Simulation summary

r2SCAN+rVV10 predicts that Tl2Cr3Te6 (space group C2/m) has a V/N of 30 Å³ per atom. In experiments on CaC2 (P-1), the volume is 16.32 Å³/atom (diffraction). r²SCAN predicts that tetragonal CaC2 (calcium carbide) (space group I4/mmm, tetragonal) has a V/N of 16 Å³ per atom. r²SCAN gives rhombohedral Mg2Pt3O8 (space group R-3m, rhombohedral) a V/N of 12 Å³ per atom. r²SCAN gives Sr2Al2O5 (space group Ima2) a V/N of 12 Å³ per atom. r²SCAN gives monoclinic TiV5 (space group C2/m, monoclinic) a V/N of 14 Å³ per atom. r2SCAN+rVV10 gives Ag2CdBr4 (space group I-42m) a V/N of 30 Å³ per atom. As measured, YCo2B2 (I4/mmm) has a volume of 11.84 Å³/atom (diffraction). r²SCAN gives tetragonal YCo2B2 (space group I4/mmm, tetragonal) a V/N of 12 Å³ per atom. r²SCAN gives monoclinic Tc2Si (space group P2_1/m, monoclinic) a V/N of 14 Å³ per atom.